Simulation summary

formula & space group & system & measured & functional & remark & result \\
\hline
TaMnIrNi & Pmmm & - & - & MACE-MPA-0 (machine-learned potential) & - & compression modulus 217 GPa \\
SnTi2Se6 & R-3 & - & - & rev-vdW-DF2 & - & near-Fermi-level density of states (DOS, window half-width ≈ 0.4 eV) 0.419 states/eV per atom; ω_max(Γ) of the simulation cell 274.8 cm-1 \\
MgZnCd2Te4 & Cm & - & - & PBEsol & - & longitudinal sound velocity vl (polycrystalline) 3.411 km/s; speed of sound (shear waves, polycrystal) 1.687 km/s; Debye temperature ΘD from the average sound velocity 177.1 K \\
CaNiSn2Ge & I4mm & - & - & r2SCAN & - & mass density 6.249 g/cm³; mean nearest-neighbour distance 2.582 Å; unit cell dimension a 4.556 Å; c-axis length 10.47 Å; average distance from the Ca site to its 17 nearest neighbors 3.467 Å \\
K2PtS2 & Cmc21 & - & K2PtS2 (Immm): volume = 23.82 Å³/atom (diffraction) & r²SCAN+D3(BJ)-ATM+SOC & - & atomic volume 24.4 Å³ per atom \\
Ga2NAs & P3m1 & - & - & SevenNet-0 (machine-learned potential) & - & lowest zone-center optical phonon frequency (negative if imaginary) 42.97 cm-1 \\
Ba2SnOS3 & Immm & - & - & r²SCAN+D3(BJ) & doubtful & relative permittivity εr (electronic contribution, averaged over directions) 5.710; polarization-averaged long-wavelength refractive index 2.390 \\
TiNiCoAl & F-43m & at a pressure of 8 GPa & - & HSE06 & - & lowest zone-center optical phonon frequency (negative if imaginary) 161.1 cm-1 \\
VWCN & Pm & - & - & MACE-MPA-0 (machine-learned potential) & without LO-TO splitting & highest phonon wavenumber at q = 0 (without LO–TO splitting) 566 cm-1 \\
Al3NAs2 & Imm2 & - & - & HISS & - & theoretical smallest direct gap 0.876 eV \\
SrLaSi4 & I-4m2 & - & - & rMS-RPBEl & - & atomic volume 22.5 Å³ per atom \\
LiBeP & P-6m2 & - & LiBeP (P4/nmm): volume = 13.15 Å³/atom (diffraction) & PET-OMat-S (machine-learned potential) & doubtful: it relaxed to a cell whose proportions differ from the given one's by over 8% & atomic volume 12.0 Å³ per atom \\
IrRh & P-6m2 & - & - & r²SCAN+rVV10 & - & near-Fermi-level density of states (DOS, window half-width ≈ 0.2 eV) 1.384 states/eV per atom; mean magnitude of the group velocity on the Fermi surface 4.375 10⁵ m/s \\
CdPb4S5 & Immm & - & - & PET-OMAD-S (machine-learned potential) & - & compression modulus 56 GPa \\
BaAg2Si2 & I4/mmm & - & - & PBEsol+D3(BJ) & - & theoretical band gap 0.00 eV \\
CsBr3 & P-1 & - & - & r²SCAN+SOC & - & theoretical smallest direct gap 2.047 eV \\